First-principles data

As measured, C20H12N4NiS8 (P-1) at ambient pressure has a volume of 13.13 Å³/atom (293 K, diffraction). r2SCAN+D3(BJ) predicts that triclinic C$_{20}$H$_{12}$N$_{4}$NiS$_{8}$ (P-1, no. 2) (under 1 GPa) has a volume of 11.6 Å³ per atom.
rev-vdW-DF2 predicts that trigonal Ti$_{2}$SnPtS$_{8}$ (P3m1, no. 156) has a volume of 20.1 Å³ per atom.
PET-OMAD-S (machine-learned potential) gives rhombohedral Zr$_{4}$VN$_{5}$ (R-3m, no. 166) a volume of 11.1 Å³ per atom.
EAM (force field) gives cubic MoPtPdCu (F-43m, no. 216) a volume of 14.8 Å³ per atom.
rVV10 gives Si2H2Cl4 (P21/c) (+0.5% uniaxial strain along [001]) a volume of 22.3 Å³ per atom.
As measured, unstrained Ba2Nb5O9 (P4/mmm) has a volume of 13.29 Å³/atom (diffraction). PBEsol gives Ba2Nb5O9 (P4/mmm) (+1% biaxial strain in the (001) plane) a volume of 13.3 Å³ per atom.
MACE-MPA-0+D3(BJ) (machine-learned potential) gives Te4As3PS2 (Cm) a volume of 26.8 Å³ per atom.
r2SCAN+D3(BJ) gives monoclinic SeBr$_{3}$ (Cm, no. 8) (under 1 GPa) a volume of 29.3 Å³ per atom.